Simulation summary

Formula	Symmetry	Case	lab value	Functional	Remark	Result
InAl3As4	P-43m, cubic	Si on the Al site (Si_Al)	-	HSE06	further charges may be stable	transition level (+1/-1) above E_v 2.08 eV; transition level (+1/-1) below E_c 0.10 eV
Cd0.114Mg0.886Se	P63mc	random alloy	-	HSE06	-	theoretical band gap including spin-orbit coupling 3.26 eV; theoretical E_g bowing factor 0.86 eV
YWN3	C2/c, monoclinic	antisite Y on the W sublattice (Y_W)	-	r2SCAN with HSE06 band edges	-	transition level (+1/-3) above E_v 1.99 eV; transition level (+1/-3) below E_c 1.38 eV
SnSiSe3	P21/c, monoclinic	Sb on the Sn site (Sb_Sn)	-	r2SCAN+rVV10 with HSE06 band edges	further charges may be stable	zero-phonon line energy E_ZPL for capture of a hole by the defect with charge -1 1.37 eV; Franck–Condon relaxation energy on hole trapping by the -1 charge state 0.84 eV; average phonon energy for hole capture in charge state -1 9 meV; lower-bound Huang-Rhys factor for capture of a hole by the defect with charge -1 90.5; classical hole capture barrier (q = -1) 0.08 eV; PL peak position for radiative hole capture by the -1 charge state 0.53 eV
Cu2CdSnTe3S	Cm	(010) surface, ending in CdSnTeS over Cu, from the bulk band edges	-	HSE06	-	electron affinity χ 4.5 eV
rhombohedral Al4C3	R-3m	(10-11) surface, ending in Al over C, Al and C, from the bulk band edges	-	r²SCAN	-	IP 4.4 eV
RbBF4 (rubidium tetrafluoroborate)	Pnma, orthorhombic	-	formation enthalpy = -1880 kJ/mol (298.15 K, National Bureau of Standards critical evaluation of thermochemical measurements)	r²SCAN	-	formation energy -3.3 eV atom⁻¹
CuGePS	R3m, rhombohedral	Sb on the Ge site (Sb_Ge), at the defect's most favorable μ limit	-	r2SCAN with HSE06 band edges	-	formation energy (E_F = E_g/2) 1.34 eV